| crystal | symmetry | case | experiment | functional | remark | result |
|---|---|---|---|---|---|---|
| RbSc2Cl7 | Cmmm | - | - | r2SCAN+D3(BJ)-ATM | doubtful | hole eff. mass (directional harmonic avg.) 2.105 m0 |
| YCuTl5 | P4/mmm | - | - | SevenNet-l3i5 (machine-learned potential) | - | bulk elastic modulus 45 GPa |
| AgAl7 | Fm-3m | - | - | PBEsol | - | electronic DOS in a window of about ±0.2 eV centered on the Fermi energy 0.307 states/eV per atom |
| Ti2In | P63/mmc | - | - | PBEsol | - | electronic DOS in a window of about ±0.2 eV centered on the Fermi energy 1.340 states/eV per atom; shear modulus (VRH average) 53.56 GPa; Hill-averaged Young's modulus 139.3 GPa; single-crystal elastic constant C11 196.6 GPa; single-crystal elastic constant C12 113.6 GPa; single-crystal elastic constant C13 48.85 GPa |
| Ca4RuIrRh2N4 | Fmmm | - | - | PBEsol | - | volume 15.4 A^3/atom |
| Sc4O | Pm-3m | - | - | r2SCAN | - | volume 19.0 A^3/atom |
| 1T-PtSe2 | - | +1% [11-20] uniaxial strain | - | LDA | doubtful: it relaxed to a cell whose proportions differ from the given one's by over 8% | softest optical mode frequency at q = 0 (negative if unstable) 160.7 1/cm |
| CSe | Pnma | 0.5 GPa | - | rVV10 | without LO-TO splitting | highest Γ-point phonon frequency 989 1/cm |
| CSn3 | P3m1 | - | - | HSE06 | - | volume 23.2 A^3/atom |
| Sr3Ga2SnSi | Imm2 | under +0.75% shear between [001] and [100] | - | PET-OMAD-S (machine-learned potential) | - | strain energy per atom 0.129 meV per atom; τ 0.200 GPa |
| ordered HgSi0.5Ge0.5Te | Pm | - | - | HSE06 | - | electronic DOS in a window of about ±0.4 eV centered on the Fermi energy 0.252 states/eV per atom |
| AgAlSe2 | P3m1 | - | AgAlSe2 (I-42d): volume = 23.83 Å³/atom (diffraction) | rev-vdW-DF2 | - | volume 21.5 A^3/atom |
| BaCuSb | P-6m2 | - | - | r2SCAN | without LO-TO splitting | highest Γ-point phonon frequency 166 1/cm |
| ZnAlPSe | R3m | - | - | LMBJ | - | hole eff. mass (directional harmonic avg.) 0.410 m0 |
| BeAg2SiTe4 | I-42m | - | - | r2SCAN | - | softest optical mode frequency at q = 0 (negative if unstable) 44.73 1/cm |
| TaPt | R-3m | - | - | HSE06 | doubtful: it includes the strain energy of another functional's geometry | ΔE (vs. P4/mmm phase) 344.2 meV per atom |
| Mg2Cd3S5 | R3m | - | - | MS1 | - | calculated band gap 2.18 eV |
| GeBi2Te4 | R-3m | - | formation enthalpy = -149.8 kJ/mol (298 K, EMF) | LDA | - | enthalpy of formation -0.16 eV per atom |
| Ag2Cu3 | R-3m | - | - | EAM (force field) | - | softest optical mode frequency at q = 0 (negative if unstable) 17.73 1/cm |
| Te2Se | R3m | biaxial ε∥ = +1.2%, (0001) plane | - | rev-vdW-DF2 | without LO-TO splitting | highest Γ-point phonon frequency 188 1/cm |
| La2GeMoO8 | I-4 | +2.4% biaxial strain in the (001) plane, other dimensions held | - | r2SCAN | - | low-frequency dielectric constant 17.9 |
| SbTeSe | C2/m | - | - | PET-OMAD-S (machine-learned potential) | - | bulk elastic modulus 30 GPa |
| CaOBr | C2/m | - | - | PBEsol | - | softest optical mode frequency at q = 0 (negative if unstable) 60.22 1/cm; average electronic part of the relative permittivity 3.143; n_avg (long-wavelength limit, mean over directions) 1.773 |
| pyrophanite (MnTiO3) | R-3 | - | volume = 10.89 Å³/atom (diffraction) | HSE06 | - | volume 10.8 A^3/atom |
| CsLaMo2O8 | P-3m1 | - | - | PBEsol | doubtful | hole eff. mass (directional harmonic avg.) 3.783 m0 |
| Mg5PdIn | P4/mmm | - | - | PET-OMat-S (machine-learned potential) | - | single-crystal elastic constant C44 30.65 GPa; νH 0.304; longitudinal wave speed cL in a polycrystal 4.578 km/s; transverse elastic wave velocity in the polycrystal 2.430 km/s; Debye temperature from elastic constants 289.9 K |
| Ti2WCu | P4/mmm | in the unit cell of Ti2WAl | - | PBEsol | - | electronic DOS in a window of about ±0.2 eV centered on the Fermi energy 0.994 states/eV per atom; mean Fermi velocity ⟨vF⟩ 3.207 10⁵ m/s; ħω_p (directional average) 4.503 eV; ab-plane unscreened plasma frequency 4.577 eV; c-axis Drude plasma frequency 4.351 eV; directionally averaged resistivity–mean free path product 9.002 10⁻¹⁶ Ω m² |
| Ca3La3As2PS3 | Cm | - | - | PBEsol | - | enthalpy of formation -1.80 eV per atom |
| Sr2AuAl | R3m | - | - | vdW-DF2 | - | calculated band gap 0.00 eV |
| MgZnHg2SeTe3 | Pmm2 | - | - | r2SCAN | - | softest optical mode frequency at q = 0 (negative if unstable) 22.79 1/cm |
| Ti8Mo2NiPt | I4/mmm | - | - | MACE-MPA-0 (machine-learned potential) | - | enthalpy of formation -0.28 eV per atom |
| NbMo4Si | Amm2 | - | - | RPA@r2SCAN | - | alloy formation enthalpy from the Cmmm parent compounds Nb5Si and Mo5Si -23.44 meV per atom |